First-principles data

Formula; Symmetry; System; Theory; Remark; Result; experiment
Na2Ti2As2O; I4/mmm, tetragonal; -; optB86b-vdW; -; "P-wave velocity 5.19 km/s; shear sound velocity 2.77 km/s; Debye temperature (ΘD) 349 K"; -
chromium(III) fluoride; R-3c, rhombohedral; -; SCAN; -; "unit-cell parameter a 4.916 Å; unit cell dimension c 13.234 Å"; a = 4.98, c = 13.22 Å (trigonal)
hcp zinc; -; -; BLYP; it relaxed far from the starting structure; "unit-cell parameter a 2.636 Å; unit cell dimension c 5.999 Å"; a = 2.66, c = 4.94 Å (hcp, 298 K)
orthorhombic BeSiN2; Pna21; -; HSE06+D3; -; theoretical direct gap Eg^dir 6.64 eV; -
CaTa4O11 (calcium tantalum oxide); P6322, hexagonal; -; DFT-LDA; of the electrons alone, at long wavelengths; "refractive index 2.28; optical anisotropy Δn 0.0820"; -
Hg3AsS4Cl; P63mc; on the r2SCAN structure; DD-RSH-CAM with spin-orbit coupling; -; theoretical bandgap energy 2.69 eV; band gap = 2.41 eV (optical absorption)
type-a potassium copper fluoride; -; -; vdW-DF2; -; mean atomic volume 14.4 Å³ per atom; volume = 13.48 Å³/atom (diffraction)
Ta4AlC3 MAX phase; -; -; DFT (PBEsol); the same as without the splitting, since it is a metal in PBEsol; ω_max(Γ) with LO-TO splitting 726 cm-1; -
orthorhombic barium bromide; -; -; r²SCAN+D3; -; "unit-cell parameter a 8.253 Å; lattice parameter b 4.953 Å; unit cell dimension c 9.935 Å"; a = 8.276, b = 4.956, c = 9.919 Å (diffraction, on the paper's own axes)
α-lithium nitride; -; -; optB86b-vdW; -; heat of formation -0.46 eV atom⁻¹; formation enthalpy = -164.6 kJ/mol (298 K)
strontium bismuth niobate; Cmc21, orthorhombic; at the r²SCAN equilibrium geometry; GLLB-SC; -; theoretical bandgap energy 4.05 eV; band gap = 3.43 eV (orthorhombic)
Pd2MnSn; Fm-3m; -; DFT-LDA; -; net magnetic moment μ 1.00 μ_B/atom; saturation moment per atom = 1.058 μB (saturation magnetisation)
pyrochlore yttrium dititanate; -; -; PBE+D3; -; unit-cell parameter a 10.095 Å; a = 10.095 Å (pyrochlore, X-ray diffraction)
rhombohedral potassium iodate; -; -; DFT (PBEsol); -; heat of formation -0.99 eV atom⁻¹; KIO3 (monoclinic): formation enthalpy = -121.5 kcal/mol, or -1.054 eV/atom (298 K)
palladium(II) selenide; P42/mbc, tetragonal; -; LAK; -; "unit-cell parameter a 11.949 Å; unit cell dimension c 7.207 Å"; a = 11.565, c = 6.998 Å
Fe2Mo3O8 (iron molybdenum oxide); P63mc, hexagonal; -; vdW-DF3-opt2; -; heat of formation -1.82 eV atom⁻¹; -